DFT results

Ag8SnSe6 (Pmn21), +3% biaxial strain in the (001) plane, other dimensions held
functional: PBE
elastic strain energy: 10.42 meV per atom
average in-plane stress (tensile positive): 2.227 GPa

I (iodine) (Fmmm), at 2 GPa
functional: PBE+D3(BJ)
density of states within about 0.4 eV of the Fermi energy: 0.517 states/eV per atom

ZrWO5 (I4mm)
functional: revPBE
atomic volume: 20.2 Å³ per atom

matlockite-type BaFCl
functional: GW (G0W0 from PBE)
calculated Eg: 8.04 eV

Pt7Si4 (Imm2), at 8 GPa
functional: optB88-vdW
density of states within about 0.4 eV of the Fermi energy: 0.326 states/eV per atom

ScAlN2 (R-3m)
functional: GW (G0W0 from PBE)
calculated lowest direct band-gap energy E_dir: 3.850 eV

BiGa2N3 (P3m1)
functional: LDA
atomic volume: 13.7 Å³ per atom

Sn4Si4C5Ge3 (P3m1), +2.4% biaxial strain in the (0001) plane, other dimensions held
functional: r2SCAN+rVV10
density of states within about 0.4 eV of the Fermi energy: 0.142 states/eV per atom

LuScO3 (lutetium scandate) (P2/m)
functional: PBE
ΔHf: -3.52 eV/atom

YSc2N3 (P-3m1)
functional: PBE
atomic volume: 12.5 Å³ per atom

MgZn5O6 (P3m1)
functional: PBEsol
ΔHf: -1.67 eV/atom

BaPbO3 (barium metaplumbate) (Imma), -0.5% uniaxial strain along [100]
functional: PET-OMat-S+D3(BJ) (machine-learned potential)
atomic volume: 16.1 Å³ per atom
experimental value: unstrained BaPbO3 (Imma): volume 15.44 Å³/atom (diffraction)

Cs2Au2I3Cl3 (Fmm2)
functional: BLYP+D3
ΔHf: -1.25 eV/atom

Al4TeSe2S (P3m1)
functional: r²SCAN
me*: 0.68 m_e

Ga2CO (P3m1)
functional: LAK
atomic volume: 12.8 Å³ per atom

Ga5PAs2Sb2 (R3m)
functional: revTPSS
calculated Eg: 0.00 eV